First-principles data

- Hf3N4V (#221), lattice parameters set to Hf3TiN4 values: PBEsol isotropic shear modulus μ (Hill approximation) 174.0 GPa, Young's modulus E in the Hill approximation 430.1 GPa, elastic stiffness coefficient c11 621.0 GPa, elastic stiffness coefficient c12 96.19 GPa, elastic stiffness coefficient c44 131.4 GPa, Poisson's ratio (Voigt–Reuss–Hill average) 0.236
- HfSb4SrZn4 (#10): MACE-MPA-0 (machine-learned potential) (remark: doubtful: it relaxed to a cell whose proportions differ from the given one's by over 8%) isotropic shear modulus μ (Hill approximation) 17.96 GPa, Young's modulus E in the Hill approximation 47.72 GPa, Poisson's ratio (Voigt–Reuss–Hill average) 0.329, longitudinal sound velocity vl (polycrystalline) 3.199 km s⁻¹, polycrystalline transverse sound velocity 1.616 km s⁻¹, ΘD (elastic) 185.7 K
- AsPTe3 (C2/m): PET-OMAD-S+D3(BJ) (machine-learned potential) isotropic shear modulus μ (Hill approximation) 23.65 GPa, Young's modulus E in the Hill approximation 60.33 GPa, Poisson's ratio (Voigt–Reuss–Hill average) 0.276
- trigonal Te: PET-OMat-S (machine-learned potential) isotropic shear modulus μ (Hill approximation) 11.72 GPa, Young's modulus E in the Hill approximation 30.31 GPa, elastic stiffness coefficient c11 32.34 GPa, elastic stiffness coefficient c12 15.58 GPa, elastic stiffness coefficient c13 20.73 GPa, elastic stiffness coefficient c33 48.94 GPa [experimental value: shear modulus = 15.4 GPa, Young's modulus = 41 GPa, C11 = 32.6 GPa (at room temperature, on a single crystal), C12 = 8.6 GPa (trigonal, single crystal, constant electric field), C13 = 25.7 GPa (trigonal, single crystal, 298 K), C33 = 70 GPa (trigonal, single crystal)]
- GeO4Zr (#119): PBEsol isotropic shear modulus μ (Hill approximation) 54.61 GPa, Young's modulus E in the Hill approximation 148.8 GPa, elastic stiffness coefficient c11 307.4 GPa, elastic stiffness coefficient c12 100.1 GPa, elastic stiffness coefficient c13 136.7 GPa
- zinc-blende MgSe: MACE-MPA-0 (machine-learned potential) isotropic shear modulus μ (Hill approximation) 19.03 GPa, Young's modulus E in the Hill approximation 50.64 GPa, elastic stiffness coefficient c11 65.11 GPa, elastic stiffness coefficient c12 42.10 GPa, elastic stiffness coefficient c44 26.67 GPa, Poisson's ratio (Voigt–Reuss–Hill average) 0.330
- Zr4Nb2CN5 (Pm): SevenNet-l3i5 (machine-learned potential) isotropic shear modulus μ (Hill approximation) 116.8 GPa, Young's modulus E in the Hill approximation 302.4 GPa
- Sc3AlSi (Pm-3m): PBE isotropic shear modulus μ (Hill approximation) 40.51 GPa, Young's modulus E in the Hill approximation 99.74 GPa, elastic stiffness coefficient c11 171.2 GPa, elastic stiffness coefficient c12 7.09 GPa, elastic stiffness coefficient c44 24.19 GPa, Poisson's ratio (Voigt–Reuss–Hill average) 0.231
- BiNbTe4 (#74): PET-OMAD-S (machine-learned potential) isotropic shear modulus μ (Hill approximation) 7.80 GPa, Young's modulus E in the Hill approximation 20.64 GPa, Poisson's ratio (Voigt–Reuss–Hill average) 0.324, longitudinal sound velocity vl (polycrystalline) 2.075 km s⁻¹, polycrystalline transverse sound velocity 1.059 km s⁻¹, ΘD (elastic) 110.9 K
- Cu3Fe3Se4 (#8): PET-OMat-S (machine-learned potential) isotropic shear modulus μ (Hill approximation) 20.81 GPa, Young's modulus E in the Hill approximation 55.26 GPa
- ordered Ca0.5Sr0.5NbO3 (#123): MACE-MPA-0 (machine-learned potential) isotropic shear modulus μ (Hill approximation) 68.23 GPa, Young's modulus E in the Hill approximation 181.9 GPa, elastic stiffness coefficient c11 353.9 GPa, elastic stiffness coefficient c12 97.75 GPa, elastic stiffness coefficient c13 93.85 GPa, elastic stiffness coefficient c33 354.7 GPa
- BiHf2NaO6 (#146): MACE-MPA-0 (machine-learned potential) isotropic shear modulus μ (Hill approximation) 68.63 GPa, Young's modulus E in the Hill approximation 172.9 GPa, elastic stiffness coefficient c11 231.6 GPa, elastic stiffness coefficient c12 93.27 GPa, elastic stiffness coefficient c13 68.01 GPa, elastic stiffness coefficient c33 175.4 GPa